DFT results

We ran r2SCAN+D3(BJ) on TiIn₃ (I4/mmm, No. 139) and found that its average volume per atom is 20.6 Å³/atom.
We ran PBEsol on SrMgS₂O₈ (P3̄m1, No. 164) and found that its computed direct gap Eg,dir is 5.743 eV.
We ran PBEsol on ScZrCuZn (P4mm, No. 99) (on the lattice of ScZrAuZn) and found that its ρλ figure of merit for basal-plane transport is 14.70 10⁻¹⁶ Ω m² and its ρ0λ along c is 9.317 10⁻¹⁶ Ω m².
When ZrTi2O6 (Cm) is calculated with r2SCAN (remark: without LO-TO splitting), the highest optical phonon frequency at Γ is 807 cm^-1.
We ran HSE06 on Sc₆Au₄AlIn (I4/mmm, No. 139) and found that its average volume per atom is 20.1 Å³/atom.
In experiments on BP (F-43m), the smallest direct gap is 4.25 eV (film, photo- and electroreflectance). When wurtzite BP (P63mc) (+3% uniaxial strain along [11-20]) is calculated with GW (G0W0 from HSE06), the computed direct gap Eg,dir is 3.532 eV.
We ran mBEEF on Cd₂Ni₃Si (R3̄m, No. 166) and found that its average volume per atom is 13.5 Å³/atom.
We ran PBEsol on Y₃In₃Bi₂O₁₄ (C2, No. 5) and found that its E_f is -2.05 eV per atom.
We ran PBEsol on PtAsS (Pmn21) (remark: without LO-TO splitting) and found that its highest optical phonon frequency at Γ is 322 cm^-1.
We ran PBEsol on Ta₂NbSi (Ama2, No. 40) (+1% biaxial strain in the (010) plane, other dimensions held) and found that its N(E) within ~0.2 eV of EF is 1.109 states/eV per atom, its strain energy per atom is 4.517 meV per atom and its mean in-plane stress σ∥ (positive = tensile) is 4.315 GPa.
When IrIn₂ (C2/m, No. 12) (+4.5% biaxial strain in the (001) plane, other dimensions held) is calculated with PBEsol (remark: without LO-TO splitting), the highest optical phonon frequency at Γ is 151 cm^-1.
When Pb₂HgZnS₄ (P3m1, No. 156) (on the lattice of Cd2HgZnS4) is calculated with MACE-MPA-0 (machine-learned potential), the lowest ω_opt(Γ) (< 0 if imaginary) is -46.49 cm^-1.
We ran HSE06 on Sc6Bi2SbS3 (C2/m) and found that its N(E) within ~0.4 eV of EF is 0.379 states/eV per atom.
We ran HSE06 on Zr3Hf3Ge2Si (P-62m) and found that its average volume per atom is 19.6 Å³/atom.
We ran r2SCAN+D3(BJ) on AsSeCl (P3m1, No. 156) (at 1 GPa) and found that its average volume per atom is 23.2 Å³/atom.
We ran r2SCAN on MgHgZn₂Te₄ (P3m1, No. 156) and found that its E_f is -0.57 eV per atom.